First-principles data

- RhCo6Pt [P-6m2]: PET-OMat-S (machine-learned potential) average volume per atom 12 Å^3/atom
- CrRh2Te4 [C2/m]: SevenNet-0 (machine-learned potential) average volume per atom 24 Å^3/atom
- Y4Rh3Pt [P4/mmm], +3% biaxial strain in the (110) plane: PBEsol average volume per atom 20 Å^3/atom
- La$_2$CaO$_4$ [Fd$\bar{3}$m, #227]: HSE06 average volume per atom 19 Å^3/atom
- C$_4$H$_6$S$_2$ [Fdd2, #43]: PET-OMAD-S+D3(BJ) (machine-learned potential) average volume per atom 11 Å^3/atom
- Ag2MgSiO4 [I-4]: SCAN average volume per atom 13 Å^3/atom
- Mn6NiBi2 [P-62m], -1% biaxial strain in the (10-10) plane: PBEsol average volume per atom 16 Å^3/atom
- CoWZrSi$_2$ [I$\bar{4}$m2, #119], under biaxial strain of +1.5% in the (001) plane: PBEsol average volume per atom 15 Å^3/atom
- GePbC$_2$ [P3m1, #156], at p = 4 GPa: r2SCAN+rVV10 average volume per atom 15 Å^3/atom
- AuRuY [Imma, #74]: PET-OMat-S (machine-learned potential) average volume per atom 19 Å^3/atom
- C$_7$H$_5$Br$_2$NO$_2$ [P$\bar{1}$, #2], at p = 1 GPa: r2SCAN+D3(BJ) average volume per atom 11 Å^3/atom; vs measured: C7H5Br2NO2 (P-1) at ambient pressure: volume 12.35 Å³/atom (293 K, diffraction)
- NbHf$_3$C$_2$Si$_2$ [P3m1, #156], uniaxially strained by +3% along [1$\bar{1}$00]: PET-OMat-S (machine-learned potential) average volume per atom 15 Å^3/atom
- Zr$_3$W$_2$C$_5$ [R$\bar{3}$m, #166]: PET-OMat-S (machine-learned potential) average volume per atom 12 Å^3/atom
- Cd2Zn4S2TeSe3 [Cm], +1% uniaxial strain along [001]: PBEsol average volume per atom 24 Å^3/atom
- HgPbSe2 [P-4m2]: vdW-DF-cx average volume per atom 34 Å^3/atom
- GaAlP2 [P3m1]: SevenNet-l3i5 (machine-learned potential) average volume per atom 21 Å^3/atom
- ZnHgSeTe [P3m1]: PBEsol average volume per atom 28 Å^3/atom
- 4H-ZnS [P63mc]: Stillinger-Weber (force field) average volume per atom 20 Å^3/atom; vs measured: volume 19.81 Å³/atom (4-layer polytype, diffraction)
- LiLaF$_4$ [P4/mmm, #123]: WC average volume per atom 14 Å^3/atom
- Pb2SnZnS4 [P4/mmm]: SOGGA average volume per atom 23 Å^3/atom
- Ga$_2$B$_3$N$_3$P$_2$ [I$\bar{4}$m2, #119], at p = 9 GPa: PBEsol average volume per atom 10 Å^3/atom
- AlGaMgSe$_3$Te [P1, #1]: r²SCAN average volume per atom 27 Å^3/atom
- Cd$_2$Pb$_3$S$_3$Te$_2$ [R3m, #160], uniaxially strained by -1.5% along [1$\bar{1}$00]: PBEsol average volume per atom 26 Å^3/atom
- Fe$_2$MgCa$_3$O$_9$ [P$\bar{3}$m1, #164]: HSE06 average volume per atom 11 Å^3/atom
- ThK$_2$F$_6$ [P$\bar{6}$2m, #189]: PET-OMat-S (machine-learned potential) average volume per atom 17 Å^3/atom
- GaZnScO$_4$ [R3m, #160], under biaxial strain of +1.2% in the (0001) plane: PBEsol average volume per atom 11 Å^3/atom
- ZnPt$_2$Cr [P4/mmm, #123]: HSE06 average volume per atom 14 Å^3/atom
- CuCN [P6mm], -1.2% biaxial strain in the (11-20) plane: SCAN+rVV10 average volume per atom 14 Å^3/atom
- Ni$_2$PdPt$_2$Co$_3$ [Pmmm, #47], uniaxially strained by +2.4% along [001]: PBEsol average volume per atom 12 Å^3/atom
- Mo$_4$Ti [I4/m, #87]: EAM (force field) average volume per atom 16 Å^3/atom
- Ru$_2$USi$_2$ [I4/mmm, #139]: r²SCAN (remark: not the ground state; doubtful) average volume per atom 17 Å^3/atom; vs measured: volume 16.30 Å³/atom (diffraction)
- Ag$_2$CaSe$_4$ [I4$_1$/a, #88]: r²SCAN average volume per atom 25 Å^3/atom